Formula, Space group, Case, Functional, Result, measured
Br₂Co₂KSe₂, Immm, -, r2SCAN+rVV10, transport spin polarization (negative if minority spins dominate) 0.0 %, -
BaHfSe₃ (barium hafnium selenide), Pnma, -, derived from perturbation theory for the dielectric response (r2SCAN), highest principal index of refraction 3.04; maximum principal-axis Born charge Z* for Hf 7.66 e, -
ClF₆NO₂, Cmc2₁, -, r2SCAN+rVV10, average volume per atom 13.2 Å³/atom, -
ThP2S6, P42/m, -, r2SCAN+rVV10, net magnetization 0.00 Bohr magnetons per atom, -
NaBiNb₂S₄ (sodium bismuth niobium sulfide), R3̄m, -, "r2SCAN+rVV10, from the optical spectrum", conduction-electron plasma energy 3.86 eV, -
Ba₂AgF₇ (barium silver fluoride), P1̄, -, r2SCAN+rVV10, net magnetization 0.00 Bohr magnetons per atom, -
BaScInBr₆ (barium scandium indium bromide), P2₁, -, r2SCAN+rVV10, D_calc 4.45 g/cm^3; energy above the convex hull of competing phases 0 meV atom⁻¹; cohesive energy per atom 3.88 eV per atom, -
SrPtRh₂O₆ (strontium platinum rhodium oxide), C2/m, temperature: 300, r2SCAN meta-GGA, "r2SCAN-BTE phonon thermal conductivity at 300 K, maximised over all directions 28.78 W/mK; minimum over directions of the r2SCAN lattice thermal conductivity (LTC) at 300 K 4.02 W/mK; r2SCAN anisotropy ratio (max/min) of the lattice thermal conductivity κL at 300 K 7.2; average lattice thermal conductivity κL at 300 K without isotope scattering (Boltzmann transport equation, r2SCAN) 18.58 W/mK; r2SCAN average phonon linewidth-to-frequency ratio at 300 K 0.6 %; off-diagonal share of the lattice thermal conductivity at 300 K from r2SCAN Boltzmann transport 1 %", -
Lu₃YMg₂B₄ (lutetium yttrium magnesium boride), P3̄m1, -, r2SCAN meta-GGA, formation enthalpy -0.41 eV per atom, -
Ga₃P₂Si₅, I4̄m2, -, "PBEsol, quasi-harmonic to first order", "αL (directional mean, 300 K, PBEsol) 3.3 ppm/°C; mean linear CTE (300–1000 K, PBEsol) 4.3 ppm/°C; PBEsol Grüneisen parameter γ at 300 K 0.47; PBEsol temperature derivative of pressure at constant volume at 300 K 0.82 MPa/K", -
Ra2MgPdH6, Fm-3m, -, r2SCAN meta-GGA, net magnetization 0.00 Bohr magnetons per atom, -
ordered Cs₀.₅Rb₀.₅N₃, P4/mbm, -, r2SCAN meta-GGA, ω_max(Γ) without LO-TO splitting 2106 1/cm; position of the strongest Raman peak between 120 and 400 cm⁻¹ 149 1/cm; dS/dΩ of the strongest Raman line within 120–400 cm⁻¹ 500.8 10⁻⁹ per cm and steradian; total Raman scattering efficiency in the 120–400 cm⁻¹ range (excluding LO modes) 502.3 10⁻⁹ per cm and steradian; integrated intensity of the strongest Raman peak between 120 and 400 cm⁻¹ relative to the whole spectrum 36 %, -
Li₃SrAlTe₄ (lithium strontium aluminum telluride), P4̄3m, -, r2SCAN meta-GGA, formation enthalpy -1.10 eV per atom, -
Zn2SnTe4, I-4, -, HSE06 hybrid DFT, formation enthalpy -0.41 eV per atom, -
zinc orthosilicate, I4̄2d, -, HSE06 hybrid DFT, theoretical minimum direct energy gap 4.76 eV; D_calc 4.63 g/cm^3; energy above the convex hull of competing phases 27 meV atom⁻¹, "Zn2SiO4 (willemite, R-3): band gap = 5.4 eV, density = 3.9 g/cm³"
thorium oxide sulfide, P4/nmm, -, HSE06 hybrid DFT, theoretical minimum direct energy gap 2.00 eV; D_calc 8.80 g/cm^3; energy above the convex hull of competing phases -99 meV atom⁻¹, "optical gap = 2.22 eV (at an unstated temperature, by optical absorption, on a single crystal), density = 8.78 g/cm³ (tetragonal)"
MgMoO4, Cmcm, -, r2SCAN+rVV10, net magnetization 0.00 Bohr magnetons per atom, -
monoclinic gallium monotelluride, C2/m, -, HSE06 hybrid DFT, theoretical minimum direct energy gap 1.70 eV, "band gap = 1.66 eV (layered, 300 K)"
Li₂PdAu intermetallic, I4̄m2, -, r2SCAN meta-GGA, formation enthalpy -0.47 eV per atom, -
RbTl₂TaSe₄ (rubidium thallium tantalum selenide), I4̄2m, -, r2SCAN+rVV10, net magnetization 0.00 Bohr magnetons per atom, -
LaBiTa₂O₈ (lanthanum bismuth tantalum oxide), C2, -, HSE06 hybrid DFT, theoretical Eg 4.71 eV, -
bismuthyl iodate, Pca2₁, -, r2SCAN+rVV10, formation enthalpy -0.86 eV per atom, -
titanium triselenide, Pmmn, -, r2SCAN+rVV10, average volume per atom 22.0 Å³/atom, -
BaCuTe₂ (barium copper telluride), P4/nmm, -, DFT-LDA, theoretical Eg 0.00 eV, -
Ba₃I₃P, Pm3̄m, -, DD-RSH-CAM with spin-orbit coupling, theoretical minimum direct energy gap less the fundamental gap with the dielectric-dependent range-separated hybrid DD-RSH-CAM 0.00 eV, -
CsRbHfCl₆ (cesium rubidium hafnium chloride), F4̄3m, -, r2SCAN meta-GGA, D_calc 3.65 g/cm^3; energy above the convex hull of competing phases 2 meV atom⁻¹; cohesive energy per atom 4.05 eV per atom, -
Li6NBr3, R-3, -, HSE06+D3, net magnetization 0.00 Bohr magnetons per atom, -
SO2, Aea2, -, an optimally tuned hybrid (PBE-based), theoretical Eg^dir − Eg (optimally tuned hybrid) 0.82 eV; optimally tuned short-range exact-exchange fraction 40.7 %; quadratic spread of the Wannier function used to tune the functional 2.34 Å², -
Nb2VN5, Cmcm, -, HSE06 hybrid DFT, theoretical minimum direct energy gap 1.34 eV, -
RbIrS₂ (rubidium iridium sulfide), R3m, start: r²SCAN, GW (G0W0@r2SCAN), theoretical Eg 2.18 eV, -
Ca₂AgAl₇ intermetallic, P4mm, -, linear response in r2SCAN, λep (r2SCAN) 0.23, -
lead(II) carbonate, R3̄c, -, HSE06 hybrid DFT, net magnetization 0.00 Bohr magnetons per atom, -